Computed values

formula, space group, system, method, remark, result, experiment
Rb5CuSb2, R-3m, -, PBEsol, -, bulk modulus 15 GPa, -
InGa4P3Sb2, R3m, +1.5% equibiaxial strain in (0001), r2SCAN50, -, volume 24.5 Å³ per atom, -
LiO4Cl, I-42m, -, PBEsol, -, lowest optical phonon at the zone centre (negative if imaginary) 145.9 cm⁻¹, -
AgIn3P2Te2, P-4m2, -, GAM, without LO-TO splitting, top optical phonon 285 cm⁻¹, -
Pb4CGe3, P-4m2, -, HSE12, without LO-TO splitting, top optical phonon 421 cm⁻¹, -
Mo4Pt3Cu, Cmm2, with the lattice vectors of Mo4Pt3Ag, PBEsol, -, resistivity at 300 K 35.6 μΩ cm, -
CaGa2Se4, Cccm, -, PET-MAD-S 1.6 (machine-learned potential), -, bulk modulus 37 GPa, -
Nb2Rh2In, I4/mmm, -, optPBE-vdW, -, density of states within about 0.4 eV of the Fermi level 0.848 states/eV per atom, -
HfTaSi, P4/nmm, -, PET-OMat-S (machine-learned potential), without LO-TO splitting, top optical phonon 349 cm⁻¹, -
TaAsO5, P4/nmm, "-3.6% uniaxial deformation along [110], cell otherwise fixed", r2SCAN, -, static permittivity 14.1, -
CsCa2InCl6, R3, -, MACE-MPA-0 (machine-learned potential), -, lowest optical phonon at the zone centre (negative if imaginary) 32.79 cm⁻¹, -
Ta5W, Cmmm, -, PET-OMAD-S (machine-learned potential), -, highest zone-centre vibration of the computed cell 181.7 cm⁻¹, -
VTaP2, Imm2, -, LDA+SOC, -, density of states within about 0.2 eV of the Fermi level 0.224 states/eV per atom; mean Fermi velocity 2.452 10⁵ m/s, -
HfZrAsP, R3m, -, r2SCAN, -, lattice constant a 3.704 Å; lattice constant c 19.30 Å; density 8.157 g/cm³; mean distance to the nearest neighbour 2.619 Å, -
BiGaF6, R-3, -, PET-MAD-S 1.6 (machine-learned potential), without LO-TO splitting, top optical phonon 567 cm⁻¹, -
YNbO4, I41/amd, -, DD-r2SCANH, -, calculated smallest direct gap 6.739 eV, "YNbO4 (C2/c): band gap = 4.1 eV (powder, absorption edge and luminescence excitation)"